DFT results

Within r²SCAN+U, CsBaVF6 (space group Imma, no. 74) is found to have a V/N of 19.0 Å³ per atom.
CaLa2PtO6 (space group P21/c) was studied in r2SCAN, where its V/N equals 13.8 Å³ per atom.
Within r2SCAN, Sc4RuPd2In (space group R-3m, no. 166) is found to have a V/N of 18.6 Å³ per atom.
Fr3CeF6 (space group C2/m, no. 12) was studied in r²SCAN+U, where its V/N equals 26.5 Å³ per atom.
When Pr3Co11B4 (P6/mmm) is measured, the volume is 12.41 Å³/atom (diffraction). Pr3Co11B4 (space group P6/mmm, no. 191) was studied in r2SCAN, where its V/N equals 12.4 Å³ per atom.
Ca2Ni15Cu2 (space group R-3m) was studied in r2SCAN, where its V/N equals 12.4 Å³ per atom.
Within r2SCAN, Rb3(SeO4)F (space group P-43m, no. 215) is found to have a V/N of 21.2 Å³ per atom.
Zn2InBi2 (space group I4/mmm, no. 139) was studied in r²SCAN+rVV10, where its V/N equals 25.9 Å³ per atom.
CsPuH2F6 (space group C2/c, no. 15) was studied in r2SCAN, where its V/N equals 15.7 Å³ per atom.
C16H15NO3 (space group P-1) was studied in r²SCAN+rVV10, where its V/N equals 9.2 Å³ per atom.
Within r2SCAN, CaMgF4 (space group Cmc2_1, no. 36) is found to have a V/N of 12.3 Å³ per atom.
Mg2Ni2Ge3 (space group C2/m, no. 12) was studied in r2SCAN, where its V/N equals 15.4 Å³ per atom.
In the lab, RbSb2F7 (P21/c) shows a volume of 18.00 Å³/atom (diffraction). RbSb2F7 (space group P2_1/c, no. 14) was studied in r²SCAN+rVV10, where its V/N equals 17.0 Å³ per atom.
Within r2SCAN, Rb5Pu2F12 (space group C2/m, no. 12) is found to have a V/N of 19.9 Å³ per atom.
C15H12N2O2 (space group P21) was studied in r²SCAN+rVV10, where its V/N equals 9.2 Å³ per atom.
Rb4NpO5 (space group I4, no. 79) was studied in r²SCAN+U, where its V/N equals 20.7 Å³ per atom.
Within r²SCAN+rVV10, RaDyAgS3 (space group C2/m) is found to have a V/N of 25.2 Å³ per atom.
Measurements on BaBiSe3 (P212121) find a volume of 30.14 Å³/atom (diffraction). Within r²SCAN+rVV10, BaBiSe3 (space group P2_12_12_1, no. 19) is found to have a V/N of 30.3 Å³ per atom.
Within r2SCAN, SrNiPt (space group P63/mmc) is found to have a V/N of 21.6 Å³ per atom.
FeCo4Ir (space group P4/mmm) was studied in r2SCAN, where its V/N equals 11.8 Å³ per atom.
KCe3S6 (space group P21/m) was studied in r²SCAN+rVV10, where its V/N equals 26.0 Å³ per atom.
Tl3CeSb2S6 (space group C2/m, no. 12) was studied in r²SCAN+rVV10, where its V/N equals 26.4 Å³ per atom.
Mn3Am2Sb4S12 (space group C2/m, no. 12) was studied in r2SCAN, where its V/N equals 22.0 Å³ per atom.
Sr2AgSi3 (space group Fmmm, no. 69) was studied in r2SCAN, where its V/N equals 23.9 Å³ per atom.
Within r2SCAN, Li2Mg3NpS6 (space group C2/m, no. 12) is found to have a V/N of 18.6 Å³ per atom.
VRuAg2 (space group P4/nmm) was studied in r2SCAN, where its V/N equals 15.4 Å³ per atom.
Within r²SCAN+rVV10, Dy7C2OI12 (space group P-1) is found to have a V/N of 34.0 Å³ per atom.
Within r²SCAN+rVV10, HgN2F2 (space group C2/m, no. 12) is found to have a V/N of 16.6 Å³ per atom.
La2Pd3PtSb4 (space group P-4m2) was studied in r2SCAN, where its V/N equals 23.0 Å³ per atom.
NbNiRuCu (space group Pmmm) was studied in r2SCAN, where its V/N equals 13.2 Å³ per atom.
When Ca5Sb3 (P63/mcm) is measured, the volume is 31.02 Å³/atom (diffraction). Within r²SCAN+rVV10, Ca5Sb3 (space group P6_3/mcm, no. 193) is found to have a V/N of 30.5 Å³ per atom.
Ba3La3MgSe8 (space group R-3m, no. 166) was studied in r²SCAN+rVV10, where its V/N equals 32.6 Å³ per atom.